Computed values

Compound & Symmetry & System & Theory & Remark & Result \\
\hline
orthorhombic CuSnIrS$_{4}$ (101) surface & Imma, orthorhombic & terminated by a half layer of Sn over Cu, from the bulk band edges & HSE06 & - & electron affinity 3.92 eV \\
cubic Ag$_{3}$AuSeS & I2$_{1}$3, cubic & cobalt dopant on a silver site (Co$_{\mathrm{Ag}}$), 12b site (0.37, 0, 0.25), under growth conditions most favorable to the defect & r2SCAN with HSE06 band edges & further charges may be stable & formation energy with Fermi level in mid gap 1.09 eV \\
tetragonal LaMgGe (101) surface & P4/nmm, tetragonal & terminated by La over Mg & r2SCAN & - & tensile surface stress averaged over directions 1.1 N/m \\
monoclinic BaMn(PO$_{4}$)F$_{2}$ (001) surface & P2$_{1}$/c, monoclinic & terminated by O over O (out of BaPO), F, BaP (out of BaPO) and O & r2SCAN+U & - & surface energy 0.68 J/m² \\
CuCrO2 & P63/mmc & (11-20) surface, ending in CuCrO2 over CuCrO2, from the bulk band edges & HSE06 & - & ionization potential 5.37 eV \\
Sr2Co(PO4)2 & P21/c & (100) surface, ending in SrO over O, from the bulk band edges & r2SCAN+U & - & electron affinity 1.80 eV \\
tetragonal Cu$_{2}$MgGeTe$_{4}$ & I$\bar{4}$2m, tetragonal & germanium antisite on the magnesium site (Ge$_{\mathrm{Mg}}$), in the growth environment that most promotes this defect & r2SCAN+rVV10 with HSE06 band edges & further charges may be stable & formation energy with Fermi level at valence band top (charge +2) 0.20 eV; formation energy with Fermi level at valence band top (charge +1) 0.32 eV; formation energy with Fermi level at valence band top (charge 0) 0.71 eV \\
zinc(II) selenide (ZnSe) & - & interstitial helium (He$_{\mathrm{i}}$) diffusion, q=0 & RPA+ on r2SCAN's orbitals & this method missed its lab check & migration barrier (in all three dimensions) 0.65 eV \\
27R-silicon carbide & - & hydrogen interstitial (H$_{\mathrm{i}}$) & r2SCAN with HSE06 band edges & - & transition level above valence band (+1/-1) 1.83 eV; transition level below conduction band (+1/-1) 1.09 eV \\
rhombohedral yttrium oxyfluoride (YOF) & R$\bar{3}$m, rhombohedral & diffusion of the Sn$_{\mathrm{Y}}$-V$_{\mathrm{Y}}$ complex, rhombohedral, q=-2 & r2SCAN & - & migration barrier (within the (0 0 1) plane) 3.24 eV; top of the highest hop in which the guest moves 2.08 eV \\
orthorhombic Rb$_{2}$Pd$_{3}$Se$_{4}$ & Fddd, orthorhombic & barium dopant on a rubidium site (Ba$_{\mathrm{Rb}}$) & r2SCAN+rVV10 with HSE06 band edges & further charges may be stable & unpaired electrons (charge +1) 0.00; unpaired electrons (charge 0) 1 \\
BaSr2GaO4F & I4/mcm & N on O's site & r2SCAN with HSE06 band edges & - & transition level above valence band (0/-1) 2.67 eV; transition level below conduction band (0/-1) 3.06 eV \\
Na2UO4 & Pbam & neutral Na vacancy, Na-rich & r2SCAN & - & unrelaxed formation energy 4.88 eV \\
Ca3Ge2P4 & P21/c & C on P's site, site 4e at 0.04 0.69 0.22 & HSE06 & further charges may be stable & transition level above valence band (+1/0) 0.10 eV; transition level below conduction band (+1/0) 1.27 eV; transition level above valence band (0/-1) 0.14 eV; transition level below conduction band (0/-1) 1.23 eV \\
quartz (silicon dioxide) & P3$_{2}$21, trigonal & boron-carbon pair (B$_{\mathrm{Si}}$–C$_{\mathrm{Si}}$) & HSE06 & shallow levels aren't counted & lowest stable charge -1 e \\
alpha-bismuth(III) selenide & - & fluorine dopant on a selenium site (F$_{\mathrm{Se}}$), Wyckoff 6c, x = 0, y = 0, z = 0.21, in the chemical potential limit that most favors the defect & r2SCAN+rVV10 with HSE06 band edges & further charges may be stable & formation energy with Fermi level at valence band top (charge +1) 0.10 eV; formation energy with Fermi level at valence band top (charge 0) 0.92 eV; formation energy with Fermi level at valence band top (charge -1) 2.41 eV \\
cadmium telluride (CdTe) & - & chlorine-chlorine pair (Cl$_{\mathrm{Te}}$–Cl$_{\mathrm{Te}}$) & HSE06 & the host may rearrange around Cl_Te–Cl_Te(0) & binding energy (positive if they attract) (Fermi level at the conduction band's bottom) 0.22 eV; binding energy (positive if they attract) (between neutral defects) 0.22 eV \\
monoclinic sodium hydrogen selenate (NaHSeO$_{4}$) & P2$_{1}$/c, monoclinic & (10$\bar{2}$) slab, terminated by a half layer of O over H & r2SCAN & - & surface energy 0.17 J/m² \\
CdSbS2Cl & Pnma & Sn on Sb's site & HSE06 & - & transition level above valence band (+1/-1) 0.90 eV; transition level below conduction band (+1/-1) 1.51 eV \\
rhombohedral PtCu2Cl6 & R-3 & - & r2SCAN+rVV10 & - & cohesive energy with spin-orbit coupling 3.11 eV/atom \\
trigonal BaMg$_{5}$Bi$_{4}$ & P$\bar{3}$m1, trigonal & magnesium vacancy (V$_{\mathrm{Mg}}$), 1b site (0, 0, 0.5) & r2SCAN+rVV10 with HSE06 band edges & - & transition level above valence band (0/-1) 0.01 eV; transition level below conduction band (0/-1) 0.58 eV; transition level above valence band (-1/-2) 0.03 eV; transition level below conduction band (-1/-2) 0.56 eV \\
CaAl4O7 & C2/c & (110) surface, ending in O over Al, from the bulk band edges & HSE06 & - & ionization potential 7.26 eV \\
tetragonal Sr$_{2}$TeF$_{2}$ & I4/mmm, tetragonal & tellurium antisite on the fluorine site (Te$_{\mathrm{F}}$), in the growth environment that most promotes this defect & r2SCAN with HSE06 band edges & - & formation energy with Fermi level at valence band top (charge +1) 3.80 eV; formation energy with Fermi level at valence band top (charge 0) 3.94 eV; formation energy with Fermi level at valence band top (charge -1) 5.01 eV \\
trigonal Mo$_{3}$SeCl$_{7}$ & P3m1, trigonal & - & r2SCAN+U+rVV10 & One compound that might be among its lowest competing phases, Mo15Se19 (from the Materials Project, space group P6_3/m, with 68 atoms in its primitive cell), went uncalculated, so the energy above the hull may be too low & energy above hull 15 meV/atom \\
cubic yttria & - & fluorine-hafnium pair (F$_{\mathrm{O}}$–Hf$_{\mathrm{Y}}$) & r2SCAN & - & lowest energy found relative to the nearest pair (charge +2, 4.0 Å apart) -0.15 eV; lowest energy found relative to the nearest pair (charge +2, 4.22 Å apart) -0.16 eV; lowest energy found relative to the nearest pair (charge +2, 4.47 Å apart) -0.19 eV; lowest energy found relative to the nearest pair (charge +2, 4.49 Å apart) -0.18 eV; lowest energy found relative to the nearest pair (charge +2, 4.5 Å apart) -0.16 eV; lowest energy found relative to the nearest pair (charge +2, 4.51 Å apart) -0.16 eV \\
orthorhombic La$_{3}$GaO$_{6}$ & Cmc2$_{1}$, orthorhombic & lanthanum antisite on the gallium site (La$_{\mathrm{Ga}}$) & r2SCAN with HSE06 band edges & - & emission width at 300 K (hole capture at charge -2) 0.66 eV \\
tetragonal TiPd$_{6}$In (100) surface & P4/mmm, tetragonal & terminated by 4 Pd over TiPd$_{2}$In & r2SCAN & - & work function 4.75 eV \\
triclinic BiMnVO$_{5}$ (100) surface & P$\bar{1}$, triclinic & terminated by BiO over O & r2SCAN+U & - & outer atoms move out from slab middle (Bi) -0.10 Å; outer atoms move out from slab middle (O) -0.07 Å \\
Na4HgP2 & R-3m & interstitial Na, in the growth that favours it most & r2SCAN+rVV10 with HSE06 band edges & further charges may be stable & formation energy with Fermi level at valence band top (charge +1) -0.65 eV \\
rock-salt TmAs & Fm-3m & neutral As vacancy, As-rich & r2SCAN & - & defect formation energy 3.77 eV \\
orthorhombic Ti$_{2}$Ge$_{3}$Si (130) surface & C222$_{1}$, orthorhombic & terminated by Ti$_{2}$Ge$_{3}$Si over Ti$_{2}$Ge$_{3}$Si & r2SCAN & - & surface energy 1.43 J/m² \\
scheelite-type calcium selenate & - & hydrogen interstitial (H$_{\mathrm{i}}$) & r2SCAN with HSE06 band edges & - & unpaired electrons (charge +1) 0.00; unpaired electrons (charge 0) 1; unpaired electrons (charge -1) 0.00 \\